Computed values

Formula  Symmetry  Case  Theory  Mean atomic volume [A^3/atom]  experiment
aluminum tantalum oxide AlTaO₄  Cmmm  -  HISS  10  AlTaO4 (C2/m): volume 11.73 Å³/atom (diffraction)
AuAgCl6  R-3  -0.5% biaxial strain in the (0001) plane  N12  25  -
Cs2MgPbTe4  I-42m  -  PET-OMAD-S (machine-learned potential)  38  -
ordered In₀.₅Al₀.₅Sb  P4̄m2  -  DFT (LDA)  31  -
barium oxide BaO₃  Aea2  -  vdW-DF3-opt2  17  -
Nb3V2Fe  P2/m  -  DFT (r2SCAN)  15  -
intermetallic MoNi₅  Cmmm  P = 4 GPa  PET-OMAD-S (machine-learned potential)  11  -
intermetallic NbW₃  Immm  P = 6 GPa  optB86b-vdW  16  -
ordered Zr₀.₅Ti₀.₅Al  P4/mmm  -  rMS-RPBEl  18  -
InSbS₃  Pnma  -  DFT (r2SCAN)  25  -
intermetallic TiRhCu₂  I4/mmm  -  DFT (r2SCAN)  13  -
intermetallic NaPd₂  Fd3̄m  -  vdW-DF3-opt1  18  -